Within r²SCAN+rVV10, AcSn2Br7 (space group P21) is found to have a mean atomic volume of 32 Å³ per atom. CN2S2Cl2 (space group Pbca) was studied in rev-vdW-DF2, where its mean atomic volume equals 19 Å³ per atom. PdTl₂Pb₅ (space group #87) was studied in r²SCAN, where its mean atomic volume equals 29 Å³ per atom. Within r²SCAN, lithium aluminium oxide (space group #92) is found to have a mean atomic volume of 10 Å³ per atom. In experiments on it, the volume is 10.43 Å³/atom (345 K, diffraction). Within r²SCAN, NbSn13 (space group Amm2) is found to have a mean atomic volume of 27 Å³ per atom. Within r²SCAN+rVV10, ZrNb₄ (space group #129) is found to have a mean atomic volume of 19 Å³ per atom. Li2NbH7 (space group P21/m) was studied in r²SCAN, where its mean atomic volume equals 8 Å³ per atom. calcium carbonate (space group #63) was studied in r²SCAN, where its mean atomic volume equals 13 Å³ per atom. Experiment gives CaCO3 (R-3c) a volume of 12.24 Å³/atom (diffraction).